Calculated properties

We ran HSEsol+SOC on Sc2PBi(11-20) (space group P63/mmc) (film thickness 5.7 Å) (remark: doubtful: this k-mesh is coarse for a metal) and found that its E_vac − E_CBM is 4.05 eV.

When the (001) surface of Ti6Co5Cu (space group Immm) (12.5 Å film) is calculated with DFT-r2SCAN (remark: doubtful), the density of electronic states g(E) within roughly 0.2 eV on either side of the Fermi level is 0.649 states/eV per atom, the spin polarisation near the Fermi level is 18.26 % and the largest atomic spin magnetic moment is 1.421 μ_B.

We ran DFT-PBEsol on a Cd_Hg× center (site 1 of 2) in CdHgZnSe3 (space group P1) (supercell size: 24 atoms) and found that its calculated largest gap near EF is 0.204 eV and its calculated electronic gap between occupied and empty levels is 0.204 eV.

When RbNaSe(100) (space group P4/nmm) (film thickness 9.6 Å) is calculated with DFT-HSE06, the VBM depth below vacuum is 4.08 eV.

We ran r²SCANh on a N_S center in Ba3Cr2S6 (space group R-3c) (site fraction 1/24) (remark: not the ground state) and found that its calculated largest gap near EF is 1.439 eV, its calculated electronic gap between occupied and empty levels is 1.439 eV, its net spin magnetic moment per cell is 23 μ_B and its largest atomic spin magnetic moment is 3.702 μ_B.

We ran DFT-r2SCAN on MnFe3PtNi3 (space group Imm2) and found that its lattice parameter a is 3.710 Å, its unit cell dimension b is 3.726 Å, its lattice parameter c is 14.12 Å, its density ρ is 10.10 g cm⁻³, its average distance from each atom to its closest neighbor is 2.528 Å and its shortest interatomic distance is 2.500 Å.

When W2CoNi (space group C2/m) is calculated with DFT (LDA) (remark: doubtful: it includes the strain energy of another functional's geometry), the E_f is 0.25 eV/atom.

We ran DFT-r2SCAN on Ga substituting for In in Ba4ZnIn2 (space group I4/mmm) (1 in 8) and found that its energy of substitution is 0.30 eV.

When a Ge_Ga center (site 1 of 2) in GaAlB2N4 (space group P3m1) (25% Ge doping) is calculated with DFT-PBEsol (remark: doubtful: the moment doesn't fit the electron count, so bands are partly filled on this k-mesh), the net spin magnetic moment per cell is 0.827 μ_B and the largest atomic spin magnetic moment is 0.154 μ_B.

When an O_i× center in SrRu2GeP (space group I4mm) (supercell size: 25 atoms, reference: pure elements) is calculated with DFT-r2SCAN, the formation energy is -2.87 eV.

We ran PET-MAD-S 1.6 (machine-learned potential) on Ti2PtSiGe (space group Pmc21) and found that its E_f is -0.82 eV/atom.

When the (110) surface of Sc3Zn2Ga (space group P4/mmm) (7.0 Å film) is calculated with DFT-r2SCAN, the vacuum work function is 4.01 eV.

We ran DFT-r2SCAN on a Ge_Sn center (next to 4 Au and 2 Sb) in AuSn3Sb2 (space group I4/mmm) (site fraction 1/15) and found that its density of electronic states g(E) within roughly 0.4 eV on either side of the Fermi level is 0.426 states/eV per atom.

We ran OFR2 on Mg4IrPdIn2 (space group P-6m2) (remark: doubtful: it includes the strain energy of another functional's geometry) and found that its E_f is -0.38 eV/atom.

When Ca2Al2SiGeO8F2 (space group C2) is calculated with SevenNet-l3i5 (machine-learned potential), the average volume per atom is 11.5 Å³ per atom.

When In2AsSb(100) (space group P4/nmm) (film thickness 11.3 Å) is calculated with mBEEF (remark: doubtful: it includes the strain energy of another functional's geometry), the E_surf is 0.31 J/m^2.

We ran PBEsol+DMFT on HfZrMn3Ge4 (space group Fmm2) and found that its maximum long-time d-shell magnetic moment in the paramagnetic phase is 2.114 μ_B and its maximum equal-time d-shell moment is 2.704 μ_B.

When a nanosheet of Ti2Pt3Se10 (space group C2/m) (number of layers: 1) is calculated with r²SCAN+D3(BJ), the average distance from each atom to its closest neighbor is 2.512 Å, the out-of-plane distance between the outermost atoms is 3.184 Å, the lattice parameter a is 3.645 Å and the unit cell dimension b is 30.90 Å.

We ran DFT-r2SCAN on Se substituting for At in Fr2LiYAt6 (space group Fm-3m) (1 in 24) (remark: doubtful) and found that its energy of substitution is 1.76 eV.

When SnGe3 (space group I-42d) is calculated with DFT (LDA), the density of electronic states g(E) within roughly 0.4 eV on either side of the Fermi level is 0.055 states/eV per atom.

We ran DFT-HSE06 on a neutral Ba vacancy (site 1 of 2) in NaBa3Ta2O9 (space group P-3m1) (30-atom cell) (remark: doubtful: a reported test of magnetic order or of stability may not show what is said of it) and found that its density of electronic states g(E) within roughly 0.4 eV on either side of the Fermi level is 0.434 states/eV per atom.

We ran CHGNet 0.3.0 (machine-learned potential) on Ta2VO6 (space group C2/m) and found that its average volume per atom is 13.0 Å³ per atom. In the lab, Ta2VO6 (P42/mnm) shows a volume of 11.05 Å³/atom (diffraction).

When TiAl8 (space group I4/mmm) is calculated with DFT-PBEsol, the average volume per atom is 16.1 Å³ per atom.

When a nanosheet of CoCl3 (cobaltic chloride) (space group C2/m) (3-layer) is calculated with rVV10, the E_vac − E_CBM is 5.71 eV.